Computed values

Task: estimate the MACE-MPA-0+D3(BJ) (machine-learned potential) result for CsTlO2 [R-3m].
Answer: V/N 18.5 Å³ per atom

Q: What does LDA give for orthorhombic MgCu2SiS4 [Pmn21] (ε_biax = +1% in the (001) plane)?
A: The V/N is 18.2 Å³ per atom.
When unstrained MgCu2SiS4 (Pmn21) is measured, the volume is 18.83 Å³/atom (293 K, diffraction).

Task: estimate the HSE result for orthorhombic intermetallic LaAuInGa2 [Imm2].
Answer: heat of formation -0.68 eV/atom

Q: What does r²SCAN give for CuO [P42/mmc] (-0.8% uniaxial strain along [100])?
A: The V/N is 10.7 Å³ per atom.
Measurements on unstrained CuO (C2/c) find a volume of 10.11 Å³/atom (diffraction).

Task: estimate the WC result for tetragonal intermetallic CaPtGaAl2 [I4mm].
Answer: V/N 19.2 Å³ per atom

Q: What does r2SCAN+rVV10 give for monoclinic copper(III) fluoride [C2/m] (ε_biax = -2.4% in the (001) plane)?
A: The largest atomic spin magnetic moment is 1.206 μB, the strain energy per atom is 6.839 meV atom⁻¹ and the mean in-plane normal stress in the tension-positive convention is -3.963 GPa.

Q: What does PET-OMAD-S (machine-learned potential) give for HfVB2 [Amm2] (remark: without LO-TO splitting)?
A: The highest phonon wavenumber at q = 0 (without LO–TO splitting) is 735 cm-1.

Task: estimate the HSE result for orthorhombic magnesium copper oxide (MgCuO2) [Cmme] (ε = +3% along [010], all other strain components zero) (remark: without LO-TO splitting).
Answer: highest phonon wavenumber at q = 0 (without LO–TO splitting) 521 cm-1